Simulation summary

r²SCAN gives Al₂InSc₅ [I4/mcm] an average atomic basin volume of scandium from Bader analysis of 14.7 Å³, an average atomic basin volume of indium from Bader analysis of 42.1 Å³ and an average atomic basin volume of aluminum from Bader analysis of 32.1 Å³.
HSE predicts that C₃H₁₁NO₇P₂Zn [P1̄] has a calculated smallest direct gap of 6.96 eV and a calculated band gap including spin-orbit coupling of 6.96 eV.
r²SCAN predicts that InSc₂ [P6₃/mmc] has a CIELAB lightness L* of 74, a colour parameter a* of 2, a color parameter b* of 4 and a C* of 5.
r²SCAN gives AlIrZr₄ [I422] (remark: metallic, and in good metals electrons carry most of the heat) a K/G of 3.60, a longitudinal elastic wave velocity (v_l) of 4.69 km/s, a sound velocity v_T (shear mode) of 2.11 km/s, a mean sound speed of 2.38 km/s, a Θ_D of 260 K and a minimum lattice contribution to the thermal conductivity of 0.67 W m⁻¹ K⁻¹.
r²SCAN gives In₃Pd₂Sc [Pmc2₁] an average Bader charge of Sc of 1.59 e, an average Bader charge of Pd of -1.13 e and an average Bader charge of In of 0.22 e.
r²SCAN+U+rVV10 gives VTiI₆ [P3̄1m] a V NQCC (absolute value) of 0.609 MHz, a highest V NQR frequency of 0.131 MHz, a principal component of the electric field gradient at the iodine site of -31.0 ×10²¹ V/m², an I quadrupolar asymmetry parameter η_Q of 0.67, an I NQCC (absolute value) of 515 MHz and a highest I NQR frequency of 144 MHz.
r²SCAN predicts that LaNi3Sn2 [P-62m] has an average Bader charge of La of 1.51 e, an average Bader charge of Ni of -0.46 e and an average Bader charge of Sn of -0.07 e.
r²SCAN+rVV10 predicts that WSe₂ [P6̄m2] has a ΔE_f of -0.59 eV/atom. Experiment gives WSe2 (P63/mmc) a formation enthalpy of -0.64 eV per atom (at 298 K).
r²SCAN gives FeRh18Zn10B8 [P4/mbm] a local magnetic moment on Fe of 3.42 Bohr magnetons.
r²SCAN+rVV10 gives C₇H₄AgNO₅ [P2₁/c] a ΔE_f of -0.35 eV/atom.
r²SCAN+U+rVV10 gives WOF3 [C2/m] a volume per atom of 12.4 Å³/atom.
r²SCAN+U predicts that Rh₃NiNa₂F₁₂ [R3̄m] has a total magnetic moment per atom of 0.06 μB per atom.